{"compound": "BaIn3Sb", "space_group": "I4mm", "method": "PET-OMat-S (machine-learned potential)", "remark": "doubtful: it relaxed to a cell whose proportions differ from the given one's by over 8%", "highest Gamma-point phonon wavenumber of the calculated cell [cm^-1]": 128.3}
{"compound": "Al7P2As3N2", "space_group": "R3m", "method": "SevenNet-l3i5 (machine-learned potential)", "atomic volume [Å^3/atom]": 18.6}
{"compound": "cubic perovskite strontium metasilicate", "system": "-2.4% [110] uniaxial strain", "method": "PET-MAD-S 1.6 (machine-learned potential)", "atomic volume [Å^3/atom]": 9.7, "expt.": "unstrained SrSiO3 (C2/c): volume = 14.87 Å³/atom (293 K, diffraction)"}
{"compound": "MgZn5O6", "space_group": "P-3m1", "system": "+0.5% [0001] uniaxial strain", "method": "r²SCAN", "static dielectric constant": 21.3}
{"compound": "HfNb3N4", "space_group": "Pmmm", "method": "LDA", "DOS near EF (about ±0.2 eV) [states/eV per atom]": 0.435}
{"compound": "Al2BiSe", "space_group": "R-3m", "method": "HSE06", "c33 [GPa]": 90.22, "c44 [GPa]": 32.33, "VRH Poisson's ratio": 0.323, "aggregate compressional wave velocity VP [km/s]": 3.930, "transverse acoustic velocity vT in polycrystalline form [km/s]": 2.008, "Debye temperature from elastic constants [K]": 236.6}
{"compound": "TiTaWMo", "space_group": "Cmm2", "method": "AM05", "heat of formation [eV atom⁻¹]": -0.04}
{"compound": "Cd6TiO8", "space_group": "Fm-3m", "method": "PBEsol", "heat of formation [eV atom⁻¹]": -1.45}
{"compound": "Pd2GeSb", "space_group": "Pmc2_1", "method": "SOGGA11", "heat of formation [eV atom⁻¹]": -0.47}
{"compound": "Hf2SnS2Se4", "space_group": "P3m1", "system": "+2% uniaxial strain along [11-20]", "method": "MACE-MPA-0+D3(BJ) (machine-learned potential)", "atomic volume [Å^3/atom]": 24.0}
{"compound": "Ca2Mg3Ga", "space_group": "R-3m", "method": "rMS-RPBEl", "DOS near EF (about ±0.4 eV) [states/eV per atom]": 0.597}
{"compound": "LaYSb", "space_group": "P4/nmm", "method": "HSE06", "calculated bandgap energy [eV]": 0.00}
{"compound": "diplatinum silicide", "space_group": "I4/mmm", "system": "(100) in-plane biaxial strain of -1.2%", "method": "HSE12", "atomic volume [Å^3/atom]": 15.1, "expt.": "unstrained Pt2Si (I4/mmm): volume = 15.49 Å³/atom (diffraction)"}
{"compound": "AuZn5", "space_group": "P-62m", "system": "(0001) in-plane biaxial strain of -1%", "method": "PBEsol", "remark": "without LO-TO splitting", "top zone-centre optical mode [cm^-1]": 203}
{"compound": "HfCr2SiC4", "space_group": "P3m1", "method": "PBEsol", "incompressibility [GPa]": 200}
{"compound": "WMoIrCu", "space_group": "Pmmm", "method": "HSE12", "DOS near EF (about ±0.2 eV) [states/eV per atom]": 0.616, "mean magnitude of the group velocity on the Fermi surface [10⁵ m/s]": 5.471}
{"compound": "Hf3TaN4", "space_group": "Pmm2", "system": "+0.75% [100] uniaxial strain", "method": "r²SCAN", "electron-phonon coupling constant λ": 0.549, "electron MFP at 300 K [nm]": 5.448}
{"compound": "Zr2Pt2AlSb", "space_group": "I-42d", "method": "r²SCAN", "wavenumber of the lowest-lying optical phonon at the Brillouin zone centre (negative if imaginary) [cm^-1]": 98.09}
{"compound": "MgCdSTe", "space_group": "P3m1", "method": "PBEsol", "atomic volume [Å^3/atom]": 28.5}
{"compound": "KMg3ZnPAs2", "space_group": "Pmm2", "method": "LDA", "atomic volume [Å^3/atom]": 22.2}
{"compound": "SnSb2S2Te2", "space_group": "R3m", "method": "HSE06", "calculated bandgap energy [eV]": 0.20}
{"compound": "HfTaNb2C4", "space_group": "Cmmm", "method": "SevenNet-l3i5 (machine-learned potential)", "wavenumber of the lowest-lying optical phonon at the Brillouin zone centre (negative if imaginary) [cm^-1]": 74.34}
{"compound": "Ga2AlB2N5", "space_group": "Imm2", "method": "r2SCAN+rVV10", "lattice parameter along the a axis [Å]": 2.888, "b-axis lattice constant [Å]": 14.43, "unit-cell parameter c [Å]": 4.201, "crystallographic density Dx [g/cm^3]": 4.894, "average nearest-neighbor distance [Å]": 1.689, "shortest Al–X distance (X in the first shell) [Å]": 1.869}
{"compound": "thallium(I) orthovanadate", "space_group": "Imm2", "method": "MACE-MPA-0 (machine-learned potential)", "atomic volume [Å^3/atom]": 22.1}